HSE06 predicts that In₂CrF₆ in C2/m, No. 12 has a size of the largest magnetic moment inside any chromium atomic sphere of 2.42 μB.
HSE06 predicts that NiCr2O4 in Ima2 has a size of the largest magnetic moment inside any chromium atomic sphere of 2.47 μB and a size of the largest magnetic moment inside any nickel atomic sphere of 1.68 μB. Measurements on NiCr2O4 (Fddd) find an ordered moment of 1.49 μB (for Cr, 2 K, neutron powder diffraction) and an ordered moment of 1.83 μB (for Ni, 2 K, neutron powder diffraction).
HSE06 gives Cu2(OH)3Cl in P21/c a size of the largest magnetic moment inside any copper atomic sphere of 0.77 μB.
HSE06 predicts that ThU₄O₁₀ in C2, No. 5 has a size of the largest magnetic moment inside any uranium atomic sphere of 1.71 μB.
HSE06 predicts that LuV₂O₆ in P1̄, No. 2 has a size of the largest magnetic moment inside any vanadium atomic sphere of 0.72 μB.
HSE06 gives MoP₂O₇ in Pa3̄, No. 205 a size of the largest magnetic moment inside any molybdenum atomic sphere of 1.12 μB.
HSE06 predicts that MgV₅O₁₀ in P1, No. 1 has a size of the largest magnetic moment inside any vanadium atomic sphere of 1.50 μB.
HSE06 predicts that Na₃Mn₂Br₈ in C2/m, No. 12 has a size of the largest magnetic moment inside any manganese atomic sphere of 4.31 μB.
HSE06 gives CoV3S8 in P63mc a size of the largest magnetic moment inside any vanadium atomic sphere of 1.01 μB, a size of the largest magnetic moment inside any cobalt atomic sphere of 0.20 μB and a size of the largest magnetic moment inside any sulfur atomic sphere of 0.17 μB.
HSE06 predicts that Sr₂Ti₆O₁₃ in C2/m, No. 12 has a size of the largest magnetic moment inside any titanium atomic sphere of 0.48 μB.
HSE06 gives C₂₀H₂₄CuN₂O₄ in P1̄, No. 2 a size of the largest magnetic moment inside any copper atomic sphere of 0.72 μB.
HSE06 predicts that NaFe(PO4)F in C2/c has a size of the largest magnetic moment inside any iron atomic sphere of 4.08 μB.